hybrid DFT (HSE06) predicts that an atomically thin sheet of Sn3S2Se4 (remark: doubtful) has an ionization energy of 6.8 eV. rigid-ion Morse (force field) predicts that ZrTiO4 (zirconium titanate) (No. 13) has a volume of 13 Å³/atom. LAK gives Ca2NH (P-6m2) (at 6 GPa) a volume of 17 Å³/atom. In the lab, Ca2NH (Fd-3m) at ambient pressure shows a volume of 16.28 Å³/atom (293 K, diffraction). DFT (r2SCAN) predicts that Hf3ZrO8 (No. 1) (strained +4.5% in shear between [010] and [001]) has a mean electron effective mass of 1.52 m_e. DFT (LDA) predicts that hexagonal FeSe (P63/mmc) (+1.5% biaxial strain in the (0001) plane, other dimensions held) has a density of states within about 0.2 eV of the Fermi level of 1.194 states/eV per atom, a mean Fermi velocity of 2.850 10⁵ m/s, a spin polarisation near the Fermi level of -44.65 % and a largest spin moment on one atom of 2.200 μB. rev-vdW-DF2 gives Zr2PtS2Se4 (No. 156) a formation energy of -1.1 eV/atom. DFT (r2SCAN) predicts that SrNb2C2 (No. 10) (ε_biax = -2% in the (010) plane) has a density of states within about 0.2 eV of the Fermi level of 0.397 states/eV per atom, an energy relative to the unstrained cell of 13.49 meV/atom and a mean in-plane stress, positive in tension of -6.338 GPa. MACE-MPA-0 (machine-learned potential) predicts that PtNi3GeSi3 (No. 6) ((001) plane strained biaxially by +2%, remaining dimensions unchanged) has an energy relative to the unstrained cell of 11.21 meV/atom and a mean in-plane stress, positive in tension of 6.370 GPa.